FeNbSb (F-43m), neutral Cu at an interstitial site, 24-atom cell by DFT-PBE (remark: doubtful: the moment doesn't fit the electron count, so bands are partly filled on this k-mesh) -> net spin moment of the cell 0.633 μB, largest spin moment on one atom 0.120 μB
Sn2GeSiO8 (C2) by DFT-r2SCAN -> density 4.079 g/cm³, mean distance to the nearest neighbour 1.734 Å, lattice constant a 7.066 Å, lattice constant b 7.080 Å, lattice constant c 7.587 Å, β of the conventional cell 90.40 °
AlCNb2 MAX phase by DFT-PBE -> lattice constant a 3.115 Å, lattice constant c 13.93 Å; vs expt.: a = 3.106 Å (powder, X-ray diffraction)
B3 AlAs (1 1 0), 16.1 Å film by revPBE+D3(BJ) -> surface energy 1.13 J/m2